Calculated properties

Q: What does r²SCAN+rVV10 give for rock salt SrTe?
A: The dν/dP of the highest-wavenumber mode is 6.8 cm-1/GPa, the −d ln ω_max/d ln V is 2.10, the min. Grüneisen γ (modes ≥ 50 cm-1) is 2.1 and the K is 37 GPa.
As measured, it has a bulk modulus of 40 GPa (powder, high-pressure X-ray diffraction).

Q: What does HSE06 + SOC give for Fe3 H22 Mg4 Yb4 [P4̄3m]?
A: The n_i at 900 K is 6.8e+17 per cm³.